Computed values

Calculations on orthorhombic Cs2SiP2 (space group Ibam, No. 72) (on the lattice of Cs2GeP2) with DD-r²SCANH+SOC yield a calculated lowest direct bandgap of 2.986 eV.
Calculations on 2H-CuScO2 (space group P6_3/mmc, No. 194) (-2% uniaxial strain along [1-100]) with HSE12 yield a calculated lowest direct bandgap of 4.188 eV. Experimentally, unstrained CuScO2 (3-layer polytype, R-3m) has an optical gap of 3.88 eV (powder, UV-vis absorption spectra).
Calculations on LaPbSbO6 (space group P312) (+2% biaxial strain in the (11-20) plane, other dimensions held) with SOGGA11 yield a calculated lowest direct bandgap of 2.945 eV.
With HSE, we obtain for cubic BiIrTi (space group F-43m, No. 216) a calculated lowest direct bandgap of 1.302 eV.
Calculations on orthorhombic CdZnI4 (space group P222_1, No. 17) with GGA-PBEsol yield a calculated lowest direct bandgap of 2.525 eV.
With HSE, we obtain for tetragonal BaLi2S2 (space group I4/mmm, No. 139) a calculated lowest direct bandgap of 2.956 eV.
Calculations on cubic InIrNbLi (space group F-43m, No. 216) with HSEsol yield a calculated lowest direct bandgap of 1.606 eV.
With r²SCAN, we obtain for tetragonal PbSn2Si5 (space group P-42m, No. 111) a calculated lowest direct bandgap of 0.226 eV.